DFT results

| crystal | symmetry | system | functional | remark | formation energy [eV/atom] | observed |
|---|---|---|---|---|---|---|
| Ti8ON4 | P-4m2 | - | r²SCAN | - | -1.70 | - |
| NpH2 (neptunium dihydride) | Fm-3m | - | r²SCAN | - | -0.56 | formation enthalpy -117.1 kJ/mol |
| Cu2CdSi0.25Ge0.75S4 | Pmn21 | randomly mixed alloy | r²SCAN | - | -0.55 | - |
| BiAs2 | C2/m | - | r²SCAN+rVV10 | - | 0.03 | - |
| AgC2N3 (silver dicyanamide) | P3121 | - | r²SCAN+rVV10 | - | 0.39 | - |
| BaSrAu | P3m1 | - | r²SCAN+rVV10 | - | -0.49 | - |
| Bi(HSeO3)(SeO3) | Cc | - | r²SCAN+rVV10 | - | -1.04 | - |
| NaV3Br8 | R-3m | - | r²SCAN+U+rVV10 | - | -1.23 | - |
| Fe0.5Ta1.5B | I4/mcm | randomly mixed alloy | r²SCAN | The cell didn't keep the structure that is given, since the atoms of one kind of site moved 0.27 Å together, so its values are those of a distorted form | -0.38 | - |
| Cu2TcCl6 | R-3 | - | r²SCAN+rVV10 | - | -0.89 | - |
| Pd0.067Zn0.933S | F-43m | randomly mixed alloy | r²SCAN | - | -0.90 | - |
| Bi2Te2Se0.6S0.4 | R-3m | randomly mixed alloy | r²SCAN+rVV10 | - | -0.34 | - |
| Sr0.257Pb0.743Te | Fm-3m | randomly mixed alloy | r²SCAN+rVV10 | - | -0.88 | - |
| AlNb0.9Ta0.1O4 | C2/m | random alloy | r²SCAN | - | -3.10 | - |
| KTl2TaBr8 | P-1 | - | r²SCAN+rVV10 | - | -1.13 | - |
| MgGa4O7 | C2/c | - | r²SCAN | - | -2.22 | - |